Calculated properties

According to PBEsol, Tl2SrPbBr6 (R3) has an average volume per atom of 37.5 Å^3/atom.

At the r²SCAN+rVV10 level, SnTe2 (P-3m1) shows an average volume per atom of 30.7 Å^3/atom.

According to PET-OMAD-S (machine-learned potential), TiSe2 (Pbcn) has an average volume per atom of 20.8 Å^3/atom. Measurements on TiSe2 (P-3m1) find a volume of 21.60 Å³/atom (diffraction).

According to Stillinger-Weber (force field), Zn3SSe2 (I-4m2) has an average volume per atom of 21.9 Å^3/atom.